Simulation summary

TiMoN2 (P4/mmm) by PET-OMat-S (machine-learned potential) -> volume per atom 9.9 Å3/atom
Mg5ZnO6 (P31m), at 15 GPa by DFT-PBEsol -> volume per atom 10.1 Å3/atom
CaS (P63/mmc) by PET-OMat-S+D3(BJ) (machine-learned potential) -> volume per atom 27.4 Å3/atom [lab value: CaS (Fm-3m): volume 23.03 Å³/atom (diffraction)]
NaLiBa6N2 (P-6m2), +2% biaxial strain in the (0001) plane by MACE-MPA-0 (machine-learned potential) -> volume per atom 44.7 Å3/atom
Ga5Al3N8 (P3m1), +0.5% uniaxial strain along [1-100] by PET-MAD-S 1.6 (machine-learned potential) -> volume per atom 11.0 Å3/atom
GaAl2P3 (P3m1) by GFN1-xTB (tight binding) -> volume per atom 21.8 Å3/atom
GaBP2 (P-4m2), at 1.5 GPa by DFT-PBE -> volume per atom 15.7 Å3/atom
W2Mo2S3Se5 (P3m1), +1.5% biaxial strain in the (0001) plane by PET-OMat-S+D3(BJ) (machine-learned potential) -> volume per atom 19.4 Å3/atom